[DFT (PBEsol)] hexagonal Zr4GaPbC2 in P-6m2, hexagonal: DOS within ~0.2 eV of E_F = 0.289 states/eV per atom
[DFT (LDA)] hexagonal MgHCl in P6_3/mmc, hexagonal, +2.25% biaxial (11-20) strain at constant perpendicular cell length: calculated bandgap energy = 2.5 eV
[DFT (r2SCAN)] hexagonal URuGa in P-62m, hexagonal, +2.25% uniaxial deformation along [0001]: DOS within ~0.2 eV of E_F = 1.092 states/eV per atom, spin polarization P close to the Fermi level = 35.12 %, largest atomic spin magnetic moment = 2.006 μ_B
[SCAN] orthorhombic WRuIr2O8 in Cmm2, orthorhombic, +2% uniaxial deformation along [100]: calculated bandgap energy = 0.0 eV
[DFT (PBEsol)] LaBiIn2O6 in Pmn21, -0.5% biaxial strain in the (010) plane: longest center-to-vertex distance in the O coordination polyhedron = 2.550 Å, out-of-plane strain ε_⊥ for the (010) orientation = 0.511 %
[DFT (PBEsol)] orthorhombic Hf2Zr4MnSn2 in Amm2, orthorhombic: mass density = 9.098 g/cm³, average nearest-neighbor distance = 2.805 Å, lattice constant a = 3.392 Å, lattice constant b = 13.72 Å, unit cell dimension c = 7.957 Å, average nearest-neighbor distance at the 6-coordinate Mn site = 2.578 Å
[HSE06+D3(BJ)] monoclinic C16H6F4N2O2 in P2_1/c, monoclinic, under 6 GPa (remark: doubtful: the cell isn't fully relaxed): electron band mass = 3.93 m0
[DFT (r2SCAN)] tetragonal IrPdGe in P4/nmm, tetragonal: lattice constant a = 3.894 Å, unit cell dimension c = 6.248 Å, mass density = 13.01 g/cm³, average nearest-neighbor distance = 2.413 Å, minimum distance from Ir to its nearest neighbors = 2.469 Å, longest center-to-vertex distance in the Ir coordination polyhedron = 3.048 Å
[mBJ] rhombohedral K2MnGeF6 in R-3, rhombohedral: magnetic moment per atom = 0.5 μB/atom
[DFT (PBEsol)] monoclinic Ag3Pd2Sn in C2, monoclinic, under 2.5 GPa: cell volume per atom = 16 Å³/atom
[DFT (PBEsol)] Ga2AlB2As5 in Cm: cell volume per atom = 19 Å³/atom
[PET-MAD-S 1.6 (machine-learned potential)] Sr4AsBr5 in C2/m: formation energy = -2.3 eV/atom
[DFT (r2SCAN)] tetragonal Nb6MoRu in I4/mmm, tetragonal: lattice constant a = 4.567 Å, unit cell dimension c = 13.06 Å, mass density = 9.199 g/cm³, average nearest-neighbor distance = 2.790 Å, minimum distance from Mo to its nearest neighbors = 2.779 Å, longest center-to-vertex distance in the Mo coordination polyhedron = 2.779 Å
[DFT (r2SCAN)] CrC in Fm-3m: magnetic moment per atom = 0.9 μB/atom
[r²SCAN+D3(BJ)] monoclinic PtTa2S4Se2 in C2/m, monoclinic, +1.2% uniaxial deformation along [010]: longest center-to-vertex distance in the S coordination polyhedron = 2.594 Å, mean transverse normal strain = -0.211 %
[N12-SX] rhombohedral InRhF6 in R-3, rhombohedral: electron band mass = 1.32 m0
[DFT (PBEsol)] tetragonal USbBi in P4/nmm, tetragonal, biaxial ε_∥ = +2.4%, (100) plane: magnetic moment per atom = 0.6 μB/atom
[rVV10] C4H6O2 in P21/c, at 1.5 GPa (remark: doubtful): electron band mass = 8.78 m0
[DFT (LDA)] rock salt ZnO: incompressibility = 219 GPa [experimental value: bulk modulus 194 GPa (powder, 300 K, high-pressure X-ray diffraction)]
[DFT (LDA)] C2H6N4Se2 in P21/c, +0.5% biaxial strain in the (001) plane: electron band mass = 3.50 m0
[HSE06+D3] monoclinic Tl2TeS4 in C2/m, monoclinic: calculated minimum direct energy gap = 1.669 eV
[GAM] rhombohedral Co2Pt2Rh3 in R3m, rhombohedral: magnetic moment per atom = 0.9 μB/atom
[DFT (PBEsol)] monoclinic Ti5In2 in C2/m, monoclinic: formation energy = -0.2 eV/atom
[PET-MAD-S 1.6 (machine-learned potential)] tetragonal RaAgSH in P4/nmm, tetragonal: incompressibility = 44 GPa